C28H14Cl2N4 (P-1): theory against experiment

Volume
- calculated, r2SCAN+rVV10: 10.51 Å³/atom
- calculated, rVV10: 10.63 Å³/atom
- calculated, r2SCAN+D3(BJ): 10.61 Å³/atom
- calculated, rev-vdW-DF2: 10.79 Å³/atom
- calculated, vdW-DF2: 11.23 Å³/atom
- experiment: 11.19 Å³/atom (274 K, diffraction)